Calculated properties

| Compound | Symmetry | Functional | Volume [Å³ per atom] | measured |
|---|---|---|---|---|
| orthorhombic Li2AgRuF8 | Cmmm | r²SCAN | 12.1 | - |
| Ba3Mg3Zn8 | Immm | r²SCAN | 23.8 | - |
| trigonal Rb3CaSn2Cl9 | P-3m1 | r2SCAN+rVV10 | 32.5 | - |
| triclinic (C4H8N10)Cl2·2H2O | P-1 | r2SCAN+rVV10 | 9.7 | volume 9.98 Å³/atom (93 K, diffraction) |
| tetragonal Hf3CuZn2 | P4/mmm | r²SCAN | 17.4 | - |
| triclinic C15H14BrN3O2S | P-1 | r2SCAN+rVV10 | 10.3 | - |
| orthorhombic Mn5P | Cmmm | r²SCAN | 13.3 | - |
| triclinic Sr4Nb2O9 | P-1 | r²SCAN | 14.5 | - |
| Ni9InGe2 | P4/mmm | r²SCAN | 11.6 | - |
| PbGaBrCl4 | C2/m | r2SCAN+rVV10 | 33.3 | - |
| rhombohedral NaPbSI | R3m | r2SCAN+rVV10 | 29.2 | - |
| monoclinic Rb3SmY2Se6 | C2/m | r2SCAN+rVV10 | 30.5 | - |